Simulation summary

compound, space group, functional, result, experimental value
orthorhombic Zn2PN3, No. 36, LAK, lattice constant a 9.430 Å; lattice constant b 5.511 Å; lattice constant c 4.965 Å, "a = 9.378, b = 5.477, c = 4.924 Å (powder X-ray diffraction, on the paper's own axes)"
melilite-type MgSr2Si2O7, -, PBE+D3, lattice constant a 8.025 Å; lattice constant c 5.172 Å, "a = 8.01, c = 5.164 Å (powder X-ray diffraction)"
rhombohedral SbI3, -, r2SCAN, lattice constant a 7.564 Å; lattice constant c 21.500 Å, "a = 7.5, c = 20.93 Å (DO5)"
Ti2Ag, I4/mmm, SCAN, lattice constant a 2.944 Å; lattice constant c 11.682 Å, a = 2.95 Å (MoSi2 type (C11b))
hexagonal Be, No. 194, AM05, lattice constant a 2.261 Å; lattice constant c 3.562 Å, "a = 2.29, c = 3.58 Å (hexagonal)"
CaZnOS, P63mc, r2SCAN0, lattice constant a 3.748 Å; lattice constant c 11.324 Å, a = 3.757 Å (hexagonal)
cubic ZrBaO3, No. 221, HSE06, lattice constant a 4.192 Å, "a = 4.195 Å (cubic perovskite, powder, undoped, XRD Rietveld refinement)"
orthorhombic Ag8SiS6, -, HSEsol, lattice constant a 14.915 Å; lattice constant b 7.385 Å; lattice constant c 10.455 Å, "a = 15.024, b = 7.428, c = 10.533 Å (diffraction, on the paper's own axes)"
CuMnO2, C2/m, r2SCAN+rVV10, lattice constant a 5.536 Å; lattice constant b 2.863 Å; lattice constant c 5.864 Å; cell angle β 103.69 degrees, "a = 5.592, b = 2.883, c = 5.892 Å (on the paper's own axes)"
vacancy-ordered double perovskite Cs2TeBr6, No. 225, PBE0, lattice constant a 11.212 Å, a = 10.888 Å
hexagonal Sn3Sc5, No. 193, HSEsol, lattice constant a 8.338 Å; lattice constant c 6.025 Å, "a = 8.35, c = 6.055 Å (diffraction)"
xenotime ErPO4, -, PBE0, lattice constant a 6.852 Å; lattice constant c 5.963 Å, "a = 6.851, c = 5.997 Å (diffraction)"